{"formula": "TiSiO4", "sg": "F-43m", "xc": "DFT-PBEsol", "calculated smallest direct gap [eV]": 4.332}
{"formula": "ordered In0.75Al0.25P", "sg": "Amm2", "measured": "In0.75Al0.25P (alloy, P63mc): band gap = 2.05 eV (nanostructure, 300 K, cathodoluminescence)", "xc": "mBJ", "calculated smallest direct gap [eV]": 1.822}
{"formula": "ordered Cd0.25Mg0.75S0.875Se0.125", "sg": "Cm", "xc": "PBEsol+D3(BJ)", "calculated smallest direct gap [eV]": 2.436}
{"formula": "chalcopyrite MgSiSb2", "xc": "DFT (LDA)", "calculated smallest direct gap [eV]": 1.093}